Computed values

AgInSiSe4 (I-4), Hf substituting for In, 1 in 5
functional: HSE06 hybrid DFT
calculated widest DOS gap near the Fermi level E_F: 1.728 eV
calculated E_LUMO − E_HOMO: 0.597 eV
total magnetization of the cell: 1 μB
maximum spin magnetic moment on a single atom: 0.544 μB

(001)-oriented AsPRh surface (P2_1/c), 8.2 Å film
functional: TASK
workfunction: 4.76 eV

AsBi3Sc8Te4 (R-3m)
functional: r2SCAN meta-GGA
lattice parameter a: 8.332 Å
lattice parameter c: 20.40 Å

(010)-oriented GeSi surface (Pnnm), 11.8 Å film, hydrogen-capped
functional: rMS-RPBEl
remark: doubtful: it includes the strain energy of another functional's geometry
surface formation energy with respect to the bulk and H2 molecules: 0.177 J/m²

Ca5MgTe6 (C2/m)
functional: SG4
reciprocal of the direction-averaged inverse hole effective mass: 0.304 m_0

Li4N6Si2Sr3 (C2/m)
functional: r2SCAN meta-GGA
lattice parameter a: 6.117 Å
lattice parameter b: 9.648 Å
lattice parameter c: 6.193 Å
experiment: a = 6.127 Å (single crystal, 200 K, single-crystal X-ray diffraction, on the paper's own axes)

(100)-oriented KRbS surface (Pnma), 12.2 Å film
functional: r2SCAN meta-GGA
calculated band gap: 2.05 eV

Sr2LiPd4Sb3 (P-4m2)
functional: r2SCAN meta-GGA
lattice parameter a: 4.579 Å
lattice parameter c: 10.68 Å
density: 7.215 g/cm^3
⟨d_NN⟩: 2.803 Å
average bond length from Li to its 4 closest atoms: 2.644 Å

AuZn2Zr, (110) surface slab, about 9 Å thick
functional: DFT (PBEsol)
lattice parameter a: 4.499 Å
lattice parameter b: 6.363 Å
⟨d_NN⟩: 2.723 Å
vertical distance between the top and bottom atoms: 7.830 Å

VPt2Se4Te2 (C2/m), Bi substituting for Te, 1 in 6
functional: HSE06+D3(BJ)
remark: doubtful: it includes the strain energy of another functional's geometry
energy of substitution: 0.48 eV

(100)-oriented Br2CaClNa surface (Cmcm), 8.2 Å film
functional: r2SCAN meta-GGA
⟨d_NN⟩: 2.746 Å
slab thickness between the outermost nuclei: 6.988 Å
min. internuclear distance: 2.640 Å

KMnSb (P4/nmm), (100) surface, 9.1 Å film
functional: r2SCAN meta-GGA
remark: not the ground state
workfunction: 2.81 eV

AlGaPSb (P2/m)
functional: PET-OMat-S+D3(BJ) (machine-learned potential)
volume: 24.8 Å^3/atom

Co4GeLa2N2Si (Amm2)
functional: r2SCAN meta-GGA
Poisson's ratio (Hill): 0.279
longitudinal sound velocity v_l (polycrystalline): 5.769 km/s
polycrystalline transverse sound velocity: 3.192 km/s
elastic Debye temperature θ_D: 436.2 K

S2Se6TaW3 (Pmm2), substitutional Te on the Se site (Te_Se) (site 1 of 3), 1 in 12
functional: optB88-vdW
N(E) within ~0.4 eV of E_F: 0.344 states/eV per atom

Pd2SSeTe2 (P3m1), two-dimensional crystal, 2 layers
functional: r2SCAN+D3(BJ)
remark: doubtful
workfunction: 6.14 eV